Q: What does HISS give for a neutral Ni-on-Fe antisite (7-fold site) in Y3Fe8Ni [R-3m] (36-atom cell) (remark: doubtful: the cells may be in different spin or electronic states, so their differences needn't come from the stated change)?
A: The density of states N(E) averaged over approximately EF ± 0.4 eV is 0.337 states/eV per atom, the spin polarization near EF is -11.26 % and the net spin magnetic moment per cell is 56.8 μB.

Task: estimate the EAM (force field) result for PtPd6Ag2 [C2/m].
Answer: GH 46.86 GPa, isotropic Young's modulus in the Voigt–Reuss–Hill (VRH) scheme 128.3 GPa, Voigt-Reuss-Hill Poisson ratio ν_VRH 0.369, polycrystalline longitudinal elastic wave velocity vl 4.205 km s⁻¹, aggregate shear-wave velocity VS 1.914 km s⁻¹ and Debye temperature ΘD from the average sound velocity 259.7 K

Q: What does r2SCAN+D4 give for Cs₂SeF₂Cl₄ [I4/mmm]?
A: The theoretical largest energy gap near the Fermi level is 2.736 eV and the theoretical E_LUMO − E_HOMO is 2.736 eV.

Q: What does PET-OMat-S (machine-learned potential) give for Ca3Ag2 [P4/mbm] (remark: without LO-TO splitting)?
A: The ω_max(Γ) is 174 cm-1.

Task: estimate the r²SCAN result for the (11-20) surface of Ca3La2 [R-3m] (5.6 Å film).
Answer: mean NN distance 3.548 Å, distance between the top and bottom atomic planes of the slab 3.796 Å and closest atom–atom distance 3.132 Å

Task: estimate the HSE06 result for Mg3Au2In3Ge [Cm] (remark: doubtful: the cell and its end members may not have kept one structure).
Answer: ΔH_mix relative to Mg₃Au₂Ge₄ (C2/m) and Mg₃Au₂In₄ (C2/m) 8.262 meV atom⁻¹

Task: estimate the GW (G0W0 from r2SCAN) result for Ba₂P₇I [P2₁/m].
Answer: theoretical largest energy gap near the Fermi level 2.724 eV and theoretical E_LUMO − E_HOMO 2.724 eV

Task: estimate the MACE-MPA-0 (machine-learned potential) result for Ni3Sn [Pmmn].
Answer: atomic volume 12.9 Å^3/atom
As measured, Ni3Sn (Fm-3m) has a volume of 13.37 Å³/atom (diffraction).

Task: estimate the GGA-PBEsol result for Hf_Ta in TiTa₂ [I4/mmm] (1/18 substitution).
Answer: density of states N(E) averaged over approximately EF ± 0.4 eV 1.569 states/eV per atom

Task: estimate the HSE06 result for Gd_Y in AlB2-type YSi₂ (1/8 substitution) (remark: doubtful: it includes the strain energy of another functional's geometry).
Answer: substitution energy 0.06 eV

Q: What does HSE06 give for a (010) slab of Ti₂Ni₂GeSi [Pmc2₁] (slab thickness = 21.1 Å) (remark: doubtful: it includes the strain energy of another functional's geometry)?
A: The surface formation energy is 2.59 J/m2.

Task: estimate the r²SCAN result for TaNb₂Mo₃ [Cmm2].
Answer: atomic volume 16.7 Å^3/atom

Task: estimate the r²SCAN result for Ni₃Ga₂Al [P4/mmm].
Answer: density of states N(E) averaged over approximately EF ± 0.2 eV 0.416 states/eV per atom

Q: What does GGA-PBEsol give for vanadium substituting for Sn in fluorite-type PtSn₂ [Fm3̄m] (1/16 substitution)?
A: The density of states N(E) averaged over approximately EF ± 0.4 eV is 0.435 states/eV per atom, the spin polarization near EF is 18.09 %, the net spin magnetic moment per cell is 1.842 μB and the maximum local spin moment is 1.863 μB.

Q: What does r2SCAN+SOC give for a (100) slab of CaAu₂GaGe [P4/nmm] (slab thickness = 8.6 Å) (remark: doubtful)?
A: The density of states N(E) averaged over approximately EF ± 0.2 eV is 0.492 states/eV per atom.

Q: What does HSE06 give for a (100) slab of RbSnCl₃ [P2₁/m] (slab thickness = 10.9 Å)?
A: The theoretical E_gap is 4.25 eV.

Q: What does HSE06 give for MgGeP2 [Fdd2]?
A: The median energy of optical excitations is 5.389 eV.

Task: estimate the v2-sregTM result for NbSn3S7Se [P3m1].
Answer: density of states N(E) averaged over approximately EF ± 0.4 eV 0.192 states/eV per atom

Task: estimate the r²SCAN result for a (110) slab of Sc₅Pd₄Al [P4/mmm] (slab thickness = 7.0 Å).
Answer: density of states N(E) averaged over approximately EF ± 0.2 eV 0.678 states/eV per atom

Task: estimate the GGA-PBEsol result for BeNaAgSiSe₄ [I4̄].
Answer: crystallographic density Dx 4.465 g cm⁻³, mean NN distance 2.351 Å, unit-cell parameter a 6.084 Å, c lattice constant 9.724 Å, average bond length from Ag to its 4 closest atoms 2.686 Å and average bond length from Na to its 4 closest atoms 2.757 Å

Task: estimate the GGA-PBEsol result for a (110) slab of La₂CoPtGe₄ [Amm2] (slab thickness = 7.6 Å).
Answer: density of states N(E) averaged over approximately EF ± 0.2 eV 0.658 states/eV per atom, spin polarization near EF -8.83 % and maximum local spin moment 0.684 μB

Q: What does r²SCAN give for V_Mg⁰ (next to 3 Hf, 3 Mg and 8 Pt) in Mg₂HfPt₃ [P3̄m1] (pure-element reservoirs, 36-atom supercell)?
A: The E_form is 2.44 eV.

Task: estimate the rVV10 result for NpSe3 [P21/m].
Answer: net magnetization 0.75 μB/atom

Q: What does r²SCAN give for Ca₃Mg₇Ag₄ [C2/m]?
A: The density of states N(E) averaged over approximately EF ± 0.4 eV is 0.500 states/eV per atom.

Task: estimate the LDA result for Ca_Na in NaH₂I [P2₁/m] (25% Ca doping).
Answer: theoretical largest energy gap near the Fermi level 2.973 eV and theoretical E_LUMO − E_HOMO 0.000 eV

Q: What does r²SCAN give for Geᵢ⁰ in Sr₂AgGe₂ [C2/m] (pure-element reservoirs, 30-atom supercell) (remark: doubtful: it includes the strain energy of another functional's geometry)?
A: The E_form is 1.73 eV.

Q: What does r²SCAN give for Cl_Te in ordered YTe₀.₅Se₀.₅ [P4mm] (1/8 substitution)?
A: The substitution energy is -0.03 eV.

Task: estimate the r2SCAN+D3(BJ)+SOC result for a two-dimensional crystal of MoVS₃Se [Cm] (1L nanosheet).
Answer: density of states N(E) averaged over approximately EF ± 0.2 eV 0.541 states/eV per atom

Task: estimate the r2SCAN+SOC result for Hf_Ti (next to 6 Ga and 6 Ti) in Ti₂Ga [Cmcm] (6.25% Hf doping).
Answer: density of states N(E) averaged over approximately EF ± 0.4 eV 0.921 states/eV per atom

Q: What does r²SCAN give for the (001) surface of Ba2Au [Fd-3m] (9.9 Å film)?
A: The mean NN distance is 3.224 Å, the distance between the top and bottom atomic planes of the slab is 6.533 Å and the closest atom–atom distance is 3.221 Å.

Q: What does GGA-PBEsol give for Sb_Si in alpha-quartz SiO₂ [P3₂21] (16.7% Sb doping)?
A: The net spin magnetic moment per cell is 1 μB and the maximum local spin moment is 0.218 μB.

Q: What does PBEsol+DMFT give for RhCo3 [P4/mmm]?
A: The theoretical E_gap is 0.00 eV.